Task: estimate the PW91 result for a sheet of BN (P-6m2) (5 layers).
Answer: calculated VBM–CBM gap 4.4 eV
Experiment gives BN (P-6m2) an optical gap of 5.83 eV (film, 1 layer, UV-vis absorption).

Q: What does HSE06@PBE give for the monoclinic gallium(III) oxide(100) surface (slab thickness = 6.0 Å)?
A: The calculated VBM–CBM gap is 4.0 eV.
As measured, bulk Ga2O3 (β, C2/m) has an optical gap of 4.7 eV (single crystal, (100) face, UV transmission).

Task: estimate the LDA result for a (100) film of RbC2N3 (about 9 Å thick, with P for the outermost N).
Answer: calculated VBM–CBM gap 2.9 eV

Task: estimate the GW (G0W0@PBE) result for K4HgP2 (R-3m).
Answer: calculated VBM–CBM gap 1.9 eV

Task: estimate the GGA-PBEsol result for a (100) film of ordered Zr₀.₅Ti₀.₅Si (thickness ≈ 8 Å, indices referred to the ordered cell).
Answer: calculated VBM–CBM gap 0.0 eV

Q: What does GGA-PBEsol give for a (11-20) film of tantalum carbide (film thickness ~11 Å)?
A: The calculated VBM–CBM gap is 0.0 eV.

Q: What does LDA give for Sb2Se3 (Pnma) (remark: doubtful: the k-points may have missed a band edge, or a crossing of bands)?
A: The calculated VBM–CBM gap is 0.7 eV.
Experiment gives it a band gap of 1.2 eV (300 K).

Task: estimate the r²SCAN result for the ordered YGa₀.₅In₀.₅N₂(11-20) surface (R-3m) (slab thickness = 5.0 Å).
Answer: calculated VBM–CBM gap 0.3 eV

Q: What does PBE0 give for the ordered Cd₀.₅Zn₀.₅Se₀.₂₅Te₀.₇₅(11-20) surface (R3m) (slab thickness = 11.1 Å)?
A: The calculated VBM–CBM gap is 2.7 eV.

Task: estimate the optB88-vdW result for the titanium monosulfide(11-20) surface (P-6m2) (slab thickness = 8.2 Å).
Answer: calculated VBM–CBM gap 0.0 eV

Q: What does PW91 give for the As1 I1 Mg2(11-20) surface (R3m) (slab thickness = 4.5 Å)?
A: The calculated VBM–CBM gap is 1.9 eV.

Q: What does PBE+D3(BJ) give for a sheet of As1 Cl3 I3 Sb1 (P3) (thickness 1 layer)?
A: The calculated VBM–CBM gap is 2.6 eV.